compound & symmetry & case & theory & remark & result & experiment \\
\hline
Pd$_3$Te$_2$ & Cmcm, No. 63 & (110)-oriented surface & r²SCAN & - & specific surface energy 0.50 J/m2 & - \\
La$_6$HfO$_{12}$ & R-3, No. 148 & (21-31)-oriented surface & r²SCAN & - & specific surface energy 0.62 J/m2 & - \\
RbCu$_3$Se$_2$ & C2/m, No. 12 & - & HSE & - & V/N 21.2 Å^3/atom & - \\
Li2ZnSnS4 & Pmn21 & - & r2SCAN, for one domain at 0 K & - & magnitude of d$_{33}$ along [001] 4.9 pC/N & - \\
Ti$_2$N (dititanium nitride) & Fd-3m, No. 227 & - & r²SCAN & - & formation energy -1.37 eV atom⁻¹ & Ti2N (P42/mnm): formation enthalpy -397.4 kJ/mol (handbook value quoted as experimental) \\
ordered Ge$_{0.1875}$Si$_{0.8125}$ & P1, No. 1 & - & r²SCAN & - & crystallographic density D$_x$ 2.94 g/cm^3; energy above the convex hull of competing phases 5 meV atom⁻¹; atomization energy per atom 4.52 eV atom⁻¹ & - \\
KHgSbS$_3$ & C2/c, No. 15 & - & r²SCAN & - & incompressibility 17 GPa & - \\
ordered MoTe$_{0.5}$Se$_{1.5}$ & P3m1, No. 156 & (10-15)-oriented surface & r2SCAN+rVV10 & may be polar & specific surface energy 0.99 J/m2 & - \\